Ta2C(01-11) with an YGe(010) overlayer by r2SCAN+rVV10 → work of separation (WoS) 3.12 J/m^2, minimum atom–atom distance between film and substrate 2.14 Å, ΔΦ (film relative to the substrate) -0.0774 eV
BeSe(110) with a Pb(100) overlayer by r2SCAN+rVV10 (remark: this method failed a lab check: work of separation) → work of separation (WoS) 0.280 J/m^2
AuGa2 on GaSb(110) by r2SCAN → γ_int 0.567 J/m^2
ZnTe(110) with a Rb2P3(111) overlayer by r2SCAN+rVV10 → work of separation (WoS) 0.419 J/m^2, minimum atom–atom distance between film and substrate 2.36 Å, interfacial dipole shift -1.88 eV
V2O5(001)/BeP2(11-1) heterostructure by r2SCAN+rVV10 with HSE06 band edges → valence band offset ΔEv (positive if lower in the substrate) -2.26 eV, conduction band offset ΔEc (positive if lower in the substrate) -0.975 eV
cubic CdSe(100) with a ZrGe2(010) overlayer by r2SCAN+rVV10 with HSE06 band edges (remark: this method failed a lab check: a barrier's change between two metals on one substrate) → electron Schottky barrier 0.561 eV, hole Schottky barrier 0.829 eV
SrMg2Sb2(10-11) with a WSe2(0001) overlayer, coincidence cell 2 by r2SCAN+rVV10 → work of separation (WoS) 0.335 J/m^2, minimum atom–atom distance between film and substrate 2.86 Å, interfacial dipole shift 0.117 eV
rhombohedral Ga2O3(0001) with a Li(111) overlayer by r2SCAN+rVV10 (remark: this method failed a lab check: work of separation) → work of separation (WoS) 2.73 J/m^2
Cu(111) on top of baddeleyite-structured ZrO2(−111) by r2SCAN+rVV10 → equilibrium interface separation deq 1.72 Å
Ba3P2O8(01-15) with a TaAs2(10-1) overlayer by r2SCAN+rVV10 with HSE06 band edges (remark: this method failed a lab check: a barrier's change between two metals on one substrate) → electron Schottky barrier 3.96 eV, hole Schottky barrier 3.10 eV
Sb2Se3(101) with a ScSb(100) overlayer, coincidence cell 2 by r2SCAN+rVV10 with HSE06 band edges (remark: this method failed a lab check: a barrier's change between two metals on one substrate) → electron Schottky barrier 0.195 eV, hole Schottky barrier 1.15 eV
CrNi8 intermetallic (I4/mmm) by r2SCAN+rVV10 → magnetic moment 0.8 Bohr magnetons per atom [lab value: CrNi8 (alloy, Fm-3m): saturation moment per atom = 0.0415 μB (5 K, SQUID magnetometry)]